First-principles data

Within PET-OMat-S (machine-learned potential), Mn3Co3Ga2 (space group P-4m2) (remark: without LO-TO splitting) is found to have a highest zone-center phonon of 276 cm⁻¹.
PbLa2TiO6 (space group R-3, rhombohedral) was studied in DFT (PBE) (remark: without LO-TO splitting), where its highest zone-center phonon equals 618 cm⁻¹.
Within PET-OMat-S (machine-learned potential), La2CoMnO6 (space group Fm-3m) (remark: without LO-TO splitting) is found to have a highest zone-center phonon of 595 cm⁻¹. Experimentally, La2CoMnO6 (P21/c) has a highest zone-centre phonon of 642 cm⁻¹ (polycrystal, 295 K, Raman).
Within DFT (PBEsol), NiSi2 (space group Fm-3m) (remark: without LO-TO splitting) is found to have a highest zone-center phonon of 330 cm⁻¹.
InAl2N3 (space group P3m1, trigonal) was studied in DFT (PBEsol) (remark: without LO-TO splitting), where its highest zone-center phonon equals 779 cm⁻¹.
Pb2ZrSnO6 (space group P4/mmm) was studied in SevenNet-0 (machine-learned potential) (remark: without LO-TO splitting), where its highest zone-center phonon equals 763 cm⁻¹.
In4SbAs3 (space group P-43m, cubic) (ε_biax = +2% in the (001) plane) was studied in MACE-MPA-0 (machine-learned potential) (remark: without LO-TO splitting), where its highest zone-center phonon equals 195 cm⁻¹.
Within PET-MAD-S 1.6 (machine-learned potential), half-Heusler YPdBi (space group F-43m, cubic) (under uniaxial strain of +3% in the [110] direction) (remark: without LO-TO splitting) is found to have a highest zone-center phonon of 157 cm⁻¹.
ZrRu3C (space group Pm-3m, cubic) (at 4 gigapascals) was studied in DFT (PBEsol) (remark: without LO-TO splitting), where its highest zone-center phonon equals 564 cm⁻¹.
SnSiO4 (space group Cmmm, orthorhombic) was studied in DFT (PBE) (remark: without LO-TO splitting), where its highest zone-center phonon equals 802 cm⁻¹.
Within PET-OMat-S (machine-learned potential), InGaP2 (space group P3m1, trigonal) (shear strain of +5.4% between the [1-100] and [11-20] directions) (remark: without LO-TO splitting) is found to have a highest zone-center phonon of 338 cm⁻¹. In experiments on unstrained InGaP2 (alloy, F-43m), the highest zone-centre phonon is 372 cm⁻¹ (infrared transmission).
Within PET-MAD-S 1.6 (machine-learned potential), MgCdHg2Se4 (space group Pmm2, orthorhombic) (remark: without LO-TO splitting) is found to have a highest zone-center phonon of 279 cm⁻¹.
Within PET-OMat-S (machine-learned potential), Cd3HgS2Se2 (space group Pm, monoclinic) (remark: without LO-TO splitting) is found to have a highest zone-center phonon of 255 cm⁻¹.
Within SevenNet-0 (machine-learned potential), HfSnGe2O8 (space group Cmmm, orthorhombic) (remark: without LO-TO splitting) is found to have a highest zone-center phonon of 779 cm⁻¹.
GeSiO4 (space group P-421m) (+0.5% uniaxial strain along [001]) was studied in DFT (PBEsol) (remark: without LO-TO splitting), where its highest zone-center phonon equals 872 cm⁻¹.
Within PET-OMat-S (machine-learned potential), NbZr2Te6 (space group C2/m, monoclinic) (remark: without LO-TO splitting) is found to have a highest zone-center phonon of 223 cm⁻¹.